Computed values

With DFT-PBEsol, we obtain for RbLuSe2 (R-3m) (-1.5% uniaxial strain along [0001]) a calculated direct band gap of 2.580 eV.
With DFT-r2SCAN, we obtain for RbC8 (Fddd) (+2.4% uniaxial strain along [010]) (remark: doubtful) a density of electronic states g(E) within roughly 0.4 eV on either side of the Fermi level of 0.178 states/eV per atom and a strain-induced change in total energy of 13.09 meV/atom.
Calculations on K₂BiAsSnS₆ (P3, No. 143) (+2% biaxial strain in the (0001) plane) with PET-OMat-S (machine-learned potential) yield a strain-induced change in total energy of 5.064 meV/atom and a mean in-plane stress (negative in compression) of 1.421 GPa.
Calculations on ordered HfS₀.₂₅Se₁.₅Te₀.₂₅ (P3m1, No. 156) (+3% uniaxial strain along [1-100]) with PBE+D3(BJ) yield an average volume per atom of 25 Å^3/atom.
With RPBE, we obtain for SnSi3O8 (P3m1) (remark: doubtful: it includes the strain energy of another functional's geometry) a formation enthalpy of -2.2 eV per atom.
Calculations on ordered YSc₂.₅Ga₀.₅N₄ (P4/mmm, No. 123) (+2% biaxial strain in the (001) plane) with SevenNet-l3i5 (machine-learned potential) (remark: without LO-TO splitting) yield an ω_max(Γ) of 659 cm-1.
Calculations on Si₃GeSn₂ (Imm2, No. 44) with MACE-MPA-0 (machine-learned potential) yield a G_Hill of 29.16 GPa, an isotropic Young's modulus in the Voigt–Reuss–Hill (VRH) scheme of 76.68 GPa, a Poisson's ratio (Hill) of 0.315, a theoretical Vickers hardness (Hv, empirical model) of 4.404 GPa, a longitudinal sound velocity vl (polycrystalline) of 5.015 km/s and a transverse elastic wave velocity in the polycrystal of 2.608 km/s.
With MACE-MPA-0 (machine-learned potential), we obtain for ordered MgZr₀.₅Ti₀.₅O₃ (I4mm, No. 107) a formation enthalpy of -2.9 eV per atom.
Calculations on KBaTiNbO₆ (F4̄3m, No. 216) with DFT-PBEsol yield an average volume per atom of 13 Å^3/atom.
Calculations on AsAlO3 (R3m) with DFT-PBE yield a ΘD (elastic) of 470.6 K.
Calculations on hexagonal boron nitride (-1% uniaxial strain along [11-20]) with DFT (LDA) (remark: doubtful) yield a hole eff. mass (directional harmonic avg.) of 0.910 m0.
With DFT-PBEsol, we obtain for Ce₂SnO₆ (P3̄m1, No. 164) a lowest zone-center optical phonon frequency (negative if imaginary) of 98.02 cm-1, a one-third of the trace of the high-frequency dielectric tensor of 7.593 and a direction-averaged n(0) of 2.756.
With DFT-PBEsol, we obtain for HfZr3N4 (P-6m2) (-1.5% biaxial strain in the (0001) plane) an εzz (z normal to the (0001) plane) of 0.790 %.
Calculations on SnSi7C4Ge4 (P3m1) (at 10 GPa) with optB88-vdW (remark: doubtful: the cells may differ in a second way, such as a distortion that only some of them made, so their differences needn't come from the stated change) yield a density of electronic states g(E) within roughly 0.4 eV on either side of the Fermi level of 0.281 states/eV per atom.
With DFT-PBEsol, we obtain for TiMoN (Imma, No. 74) (+1% uniaxial strain along [010]) a maximum first-shell bond length around nitrogen of 2.150 Å and a mean lateral strain ε_lat of -0.299 %.
With DFT (LDA), we obtain for ordered Zn₀.₅Cd₀.₅CO₃ (R3̄, No. 148) a formation enthalpy of -1.6 eV per atom.
Calculations on PdNi₅ (P6̄m2, No. 187) with DFT-r2SCAN yield a calculated VBM–CBM gap of 0.0 eV.
Calculations on simple cubic antimony with PET-OMat-S (machine-learned potential) yield a B0 of 39 GPa. Measurements on Sb (R-3m) find a bulk modulus of 39.8 GPa.
With DFT (LDA), we obtain for Cd₂ZnF₆ (Immm, No. 71) an average volume per atom of 12 Å^3/atom.
Calculations on AlB2-type tungsten diboride with DFT-r2SCAN yield an average volume per atom of 9 Å^3/atom. Measurements on it find a volume of 8.03 Å³/atom (diffraction).
Calculations on Co3PtSi8 (Pmmm) with GFN1-xTB (tight binding) yield a B0 of 149 GPa.
With DFT-PBE, we obtain for HgZn3S4 (P3m1) (+1.5% biaxial strain in the (0001) plane, other dimensions held) a hole eff. mass (directional harmonic avg.) of 0.391 m0, a strain-induced change in total energy of 3.916 meV/atom and a mean in-plane stress (negative in compression) of 2.012 GPa.
Calculations on ScGaAlInO₆ (R3, No. 146) (-1.5% uniaxial strain along [0001]) with DFT (LDA) (remark: without LO-TO splitting) yield an ω_max(Γ) of 689 cm-1.
With PET-OMat-S (machine-learned potential), we obtain for WC-type NbN (P-6m2) (-3.6% biaxial strain in the (10-10) plane, other dimensions held) a strain-induced change in total energy of 80.28 meV/atom and a mean in-plane stress (negative in compression) of -35.13 GPa.
With PW91, we obtain for MgIn (P4/mmm, No. 123) (+1% biaxial strain in the (110) plane) a density of electronic states g(E) within roughly 0.2 eV on either side of the Fermi level of 0.423 states/eV per atom and an average vF of 12.48 10⁵ m/s.
Calculations on SrCaCu2O4 (I4/mmm) with DFT-PBE yield a density of electronic states g(E) within roughly 0.2 eV on either side of the Fermi level of 0.190 states/eV per atom.
With DFT-PBEsol, we obtain for α2-trititanium aluminide (-2.25% biaxial strain in the (0001) plane, other dimensions held) a lowest zone-center optical phonon frequency (negative if imaginary) of 145.4 cm-1.
Calculations on η-AuSn4 (Ccce) (on the lattice of PtSn4) with DFT-PBE yield an average nearest-neighbor distance of 2.856 Å and an avg. NN distance at the Au site (8 neighbors) of 2.879 Å.
With HSE06@PBE, we obtain for La₂SSe₂ (P6̄m2, No. 187) (+1.2% biaxial strain in the (10-10) plane) a calculated direct band gap of 2.431 eV.
Calculations on Hf3ZrO8 (Amm2) (+1.5% biaxial strain in the (001) plane) with DFT-PBE yield an average volume per atom of 12 Å^3/atom.
With Stillinger-Weber (force field), we obtain for Cd₂HgSTe₂ (P3m1, No. 156) a lowest zone-center optical phonon frequency (negative if imaginary) of 41.49 cm-1.
Calculations on zirconium germanate (I4̄m2, No. 119) with DFT-PBEsol yield a formation enthalpy of -2.5 eV per atom.